DFT results

At the r²SCAN level, a (100)-oriented BaCu3PaSe5 surface in No. 12 shows a surface energy γ of 0.27 J/m^2.
According to r2SCAN+rVV10, the (021) surface of HoErB8 in Cmmm has a surface energy γ of 2.37 J/m^2.
According to r²SCAN, a (11-20)-oriented CrFe2 surface in No. 164 has a WF of 4.58 eV.
According to HSE, Y6IrO12 in R-3 has a theoretical energy gap of 2.20 eV.
At the r²SCAN level, CaTi7N8 in No. 225 shows a ρ of 5.10 g/cm^3, an E_hull (compound itself excluded from the hull) of 61 meV per atom, an E_coh of 6.38 eV atom⁻¹ and a DOS at EF of 0.41 per eV per atom.
According to r2SCAN+rVV10, GaAlS3 in No. 9 has a volume of 21.4 A^3/atom.
When GaSe (P63/mmc) is measured, the smallest direct gap is 1.97 eV (powder, diffuse reflectance) and the band gap is 2.0 eV. According to HSE, β-GaSe in P63/mmc has a theoretical lowest direct bandgap of 1.81 eV and a theoretical band gap including spin-orbit coupling of 1.79 eV.
At the r2SCAN+rVV10 level, CsHf4N5 in No. 11 shows a volume of 18.0 A^3/atom.
At the r²SCAN level, PuOTe in No. 129 shows a highest magnetic moment on any atom of 3.97 μ_B, a magnetisation μ0M of 0.00 T, a Fermi-level spin polarization magnitude of 0.00 % and an energy advantage of parallel spin alignment over the best alternative arrangement of -13 meV per magnetic atom.
At the r²SCAN level, Bi3SbS6 in No. 6 shows a volume of 26.5 A^3/atom.
According to r2SCAN+rVV10, La2IrAs2 in No. 194 has a K0 of 100 GPa.
According to r²SCAN, a (0001)-oriented Sc5Hf6N12 surface in No. 164 (remark: on (0001), O nearest to Hf, H to N) has an activation barrier Ea for dissociative adsorption of H2O(g) calculated with the r2SCAN functional of 0.09 eV, an energy barrier for H2O dissociation from the molecularly adsorbed state (r²SCAN) of 0.46 eV and a r2SCAN saddle-point energy for H2O dissociation of 0.09 eV.
At the r²SCAN level, Mg2Ni3Pt in No. 194 shows an average energy of a set of vacancies of 1.49 eV.
According to HSE, LaInN2 in Pmc21 has a theoretical energy gap of 1.58 eV.
At the r²SCAN level, a neutral Al vacancy defect (Vac_Al) in Ti6AlC4 in No. 63 shows a total magnetic moment change ΔM upon vacancy formation of 0.87 μ_B.
According to HSE, Ge2As2O7 in P-1 has a theoretical energy gap of 5.18 eV.
According to optB86b-vdW, Ga6SbIO14F2 in Imm2 has an E_form of -1.67 eV atom⁻¹.
At the r2SCAN+rVV10 level, Li2MgSiTe3Se in Cm shows a volume of 28.0 A^3/atom.
According to r²SCAN, YHf2Au7 in No. 123 has a K0 of 146 GPa.
When CuCrO2 (P63/mmc) is measured, the volume is 10.92 Å³/atom (diffraction). According to r2SCAN+U, copper(I) chromite (CuCrO2) in No. 194 has a volume of 10.9 A^3/atom.
According to r2SCAN+rVV10, BaCu2TiS4 in No. 17 has a net magnetization of 0.00 μ_B/atom.
According to HSE, AgInSiSe4 in I-4 has a theoretical energy gap of 2.28 eV.
According to r²SCAN, PdIn3 in Cmcm has a net magnetization of 0.00 μ_B/atom.
According to r2SCAN+U, TiVO4 in No. 10 (remark: the magnetic order is undecided) has a highest magnetic moment on any atom of 0.78 μ_B and a magnetisation μ0M of 0.17 T.
At the r2SCAN+U level, Al3VO6 in No. 15 shows a volume of 9.8 A^3/atom.
At the r2SCAN+U level, a neutral O vacancy in Ti18Ta2O41 in C2 shows a total magnetic moment change ΔM upon vacancy formation of 0.00 μ_B.
At the r2SCAN+rVV10 level, a (10-12)-oriented NaGe10MoTe8Se4 surface in No. 156 shows a surface energy γ of 0.39 J/m^2.
At the r²SCAN level, CuCdGaS3 in No. 122 shows a shear modulus G of 28 GPa and a Young's modulus of elasticity of 75 GPa.
According to r²SCAN, SrPdO3 in Pnma has a volume of 12.5 A^3/atom.
At the r2SCAN+rVV10 level, Sc4MgAs4Te in P4/nmm shows a volume of 21.5 A^3/atom.
According to r²SCAN, MnAl2Ge in No. 129 has a shear modulus G of 36 GPa and a Young's modulus of elasticity of 93 GPa.
According to r²SCAN, CoIrPd8 in No. 65 has a shear modulus G of 68 GPa and a Young's modulus of elasticity of 183 GPa.